{"formula": "Tl2HgSnSe4", "sg": "I-42m", "xc": "DD-r2SCANH with spin-orbit coupling", "calculated band gap [eV]": 1.19, "observed": "band gap = 1.26 eV"}
{"formula": "Ga2GeO5", "sg": "Cc", "xc": "r2SCAN+U+rVV10", "calculated least direct gap [eV]": 3.44}
{"formula": "rhombohedral Ga₂LiKH₈", "sg": "R-3", "xc": "r2SCAN", "energy of formation [eV/atom]": -0.20}
{"formula": "dolerophanite (copper oxysulfate)", "xc": "r2SCAN", "largest atomic moment [μB]": 0.65, "observed": "ordered moment = 0.86 μB (monoclinic dolerophanite, for Cu, 1.5 K, neutron powder diffraction)"}
{"formula": "monoclinic TaFr₂OF₅", "sg": "P2₁/m", "xc": "HSE06", "calculated least direct gap [eV]": 6.73}
{"formula": "rhombohedral CuBO₃", "sg": "R-3c", "xc": "r2SCAN", "volume [Å³/atom]": 8.5}
{"formula": "rhombohedral Co₄MgLi₃O₈", "sg": "R-3m", "case": "element: Co", "xc": "PBEsol+U+V (U and V by linear response)", "largest moment of an atom by PBEsol+U+V [μB]": 2.59}
{"formula": "trigonal Tl₇Cs₂F₉", "sg": "P3", "xc": "HSE06", "calculated band gap [eV]": 4.27}
{"formula": "monoclinic lead metasilicate", "sg": "P2₁/c", "xc": "HSE06", "calculated least direct gap [eV]": 4.65}
{"formula": "rhombohedral TaTl₃S₄", "sg": "R3c", "xc": "PBE", "energy of formation [eV/atom]": -0.71}
{"formula": "orthorhombic barium monosilicide", "sg": "Cmcm", "xc": "r2SCAN", "shear modulus [GPa]": 21, "Young's modulus [GPa]": 53}
{"formula": "orthorhombic aluminium oxybromide", "sg": "Pca2₁", "xc": "HSE06+D3", "net moment [μB/atom]": 0.00}
{"formula": "orthorhombic hafnia", "sg": "Pbcn", "xc": "PBE", "volume [Å³/atom]": 12.6, "observed": "HfO2 (P21/c): volume = 11.53 Å³/atom (diffraction)"}
{"formula": "cubic BiPbF₆", "sg": "Fm-3m", "xc": "r2SCAN", "volume [Å³/atom]": 22.7}
{"formula": "ScTh2PS4", "sg": "Pmc21", "xc": "r2SCAN", "energy of formation [eV/atom]": -2.07}
{"formula": "rhombohedral SnBiRb₄I₃", "sg": "R3m", "xc": "r2SCAN+rVV10", "energy above competing phases [meV/atom]": 33, "cohesive energy [eV/atom]": 2.75}
{"formula": "orthorhombic SnPdDy", "sg": "Pnma", "xc": "PBE", "energy of formation [eV/atom]": -0.91}
{"formula": "rhombohedral lithium hexahydroaluminate", "sg": "R-3", "xc": "r2SCAN", "volume [Å³/atom]": 8.7, "observed": "volume = 8.94 Å³/atom (diffraction)"}
{"formula": "rhombohedral Sn₂Rb₂O₃", "sg": "R-3m", "case": "start: HSE06", "xc": "derived from G0W0 from HSE06", "widening of HSE06's gap by G0W0 [eV]": 0.98}
{"formula": "tetragonal Mn₃As₂", "sg": "P4₂/mcm", "xc": "r2SCAN", "volume [Å³/atom]": 20.4}
{"formula": "orthorhombic NiYB₂", "sg": "Pnma", "xc": "r2SCAN", "density [g/cm³]": 6.01, "energy above competing phases [meV/atom]": 121, "cohesive energy [eV/atom]": 5.78, "states at Fermi level [per eV per atom]": 0.51}
{"formula": "orthorhombic Au₂Hg₃S₄", "sg": "I222", "xc": "r2SCAN", "energy of formation [eV/atom]": -0.18}
{"formula": "trigonal PdUAsH", "sg": "P3m1", "xc": "r2SCAN", "volume [Å³/atom]": 16.0}
{"formula": "trigonal Cu₄Y₅Si₄Br₂", "sg": "P-3m1", "xc": "PBE", "volume [Å³/atom]": 22.2}